Compound & Symmetry & System & Method & Remark & Result & lab value \\
\hline
rhombohedral BaCdSe$_2$O$_6$ & R-3 & on the lattice of BaSrSe2O6 & HSE06 & - & calculated minimum direct band gap 5.041 eV & - \\
PtSnZrS$_{6}$ & P3m1 & shear strain of +1.5% between the [1-100] and [0001] directions & rev-vdW-DF2 & - & strain energy per atom 0.192 meV atom⁻¹; shearing stress 0.191 GPa & - \\
Mg4SnGeO8 & F-43m & - & r²SCAN+D3(BJ)-ATM & - & electron effective mass m* 0.33 m_e & - \\
Rb4K4SeS3 & Pm & - & r²SCAN & - & formation energy from the elements -1.27 eV per atom & - \\
MgCdZn4O6 & P3m1 & - & HSE06 & - & calculated minimum direct band gap 1.805 eV & - \\
Ga$_{5}$N$_{3}$As$_{2}$ & R3m & -1% (10-10) biaxial strain & CHGNet 0.3.0 (machine-learned potential) & - & softest optical mode frequency at q = 0 (negative if unstable) 34.20 cm⁻¹ & - \\
MnBaO$_{2}$ & Cmcm & - & GGA-PBEsol & - & cell volume per atom 16.3 Å³ per atom & - \\
NiAg3In2 & P-3m1 & - & PET-OMat-S (machine-learned potential) & - & elastic tensor component C$_{44}$ 19.16 GPa; Poisson's ratio from the Hill-averaged bulk and shear moduli 0.419; speed of sound (longitudinal, polycrystalline) 3.409 km/s; speed of sound (shear waves, polycrystal) 1.276 km/s; Debye temperature from elastic constants 164.9 K & - \\
AgZnCl$_{3}$ & P-31m & - & r²SCAN+D4 & doubtful & hole effective mass m$_{h}$* harmonically averaged over directions 2.479 m_e & - \\
PbCsBr$_{3}$ & R-3c & -1.5% (0001) biaxial strain & rSCAN & - & calculated band gap 2.28 eV & - \\
C40 CrSi2 & P6222 & -2.4% uniaxial strain along [0001] & GGA-PBEsol & - & cell volume per atom 11.4 Å³ per atom & unstrained CrSi2 (P6422): volume = 12.02 Å³/atom (diffraction) \\
HfMgO$_{3}$ & Cmcm & - & r²SCAN & - & electron effective mass m* 0.79 m_e & - \\
In$_{3}$HfN$_{4}$ & Pm-3m & +1.6% (110) biaxial strain & GFN1-xTB (tight binding) & without LO-TO splitting & ω$_{max}$(Γ) 312 cm⁻¹ & - \\
NaIBr2 & R-3m & - & GGA-PBEsol & - & electron effective mass m* 0.40 m_e & - \\
BeCd3Te4 & I-42m & - & GGA-PBEsol & - & softest optical mode frequency at q = 0 (negative if unstable) 39.98 cm⁻¹ & - \\
Cd2RuZn3 & R-3m & - & optPBE-vdW & - & cell volume per atom 16.9 Å³ per atom & - \\
VO4 & C2/c & - & rVV10 & - & calculated minimum direct band gap 1.298 eV & - \\
Au$_{2}$MgO$_{4}$ & I4$_{1}$/a & - & HSE06 & - & calculated minimum direct band gap 2.956 eV & - \\
InGa$_{3}$P$_{2}$Bi$_{2}$ & Amm2 & - & PET-OMat-S (machine-learned potential) & - & formation energy from the elements -0.05 eV per atom & - \\
SrO & F-43m & on the lattice of BaO & LDA & - & calculated band gap 1.89 eV & unstrained SrO (phase not stated): band gap = 5.7 eV (indirect, approximate) \\
SnS$_{2}$ & Pbca & using the ZrS$_{2}$ cell parameters & GLLB-SC & - & calculated minimum direct band gap 0.499 eV & unstrained SnS2 (CdI2 type, P-3m1): smallest direct gap = 2.88 eV (single crystal, forbidden direct transitions, optical absorption) \\
V$_{2}$NSb & P6$_{3}$/mmc & - & HSE06 & - & DOS near E$_{F}$ (about ±0.2 eV) 0.664 states/eV per atom & - \\
InMn$_{2}$CuS$_{4}$ & I-42m & - & B3LYP & - & calculated band gap 2.59 eV & - \\
half-Heusler PdScSb & - & - & RPA@r²SCAN & - & formation energy from the elements -1.13 eV per atom & - \\
Ca$_{2}$Ge$_{2}$PAs$_{3}$ & C2 & - & HSE06 & - & calculated band gap 1.21 eV & - \\
Zn$_{3}$Cd$_{2}$Se$_{3}$Te$_{2}$ & R3m & -1% (11-20) biaxial strain & PET-OMat-S (machine-learned potential) & - & softest optical mode frequency at q = 0 (negative if unstable) 11.32 cm⁻¹ & - \\
W$_{2}$SrBaO$_{8}$ & I-4 & - & HSE06 & - & electron effective mass m* 1.82 m_e & - \\
CaCs$_{2}$H$_{2}$F$_{2}$ & I4/mmm & - & LDA & - & electron effective mass m* 0.57 m_e & - \\
HgPtTaLi & F-43m & - & HSE12s & - & calculated minimum direct band gap 1.641 eV; arithmetic mean of the Voigt and Reuss shear moduli 62.50 GPa; VRH Young's modulus 167.5 GPa; elastic tensor component C$_{11}$ 212.6 GPa; elastic tensor component C$_{12}$ 155.2 GPa; elastic tensor component C$_{44}$ 104.5 GPa & - \\
SnSe$_{2}$O$_{6}$ & P2$_{1}$/c & -2.4% (100) biaxial strain & HSE06 & without LO-TO splitting & ω$_{max}$(Γ) 929 cm⁻¹ & - \\
Hf$_{2}$GeAs$_{3}$ & P-4m2 & - & LDA & doubtful & DOS near E$_{F}$ (about ±0.4 eV) 0.337 states/eV per atom & - \\
KLa2F7 & Cmmm & - & LDA & doubtful: it includes the strain energy of another functional's geometry & formation energy from the elements -4.00 eV per atom & - \\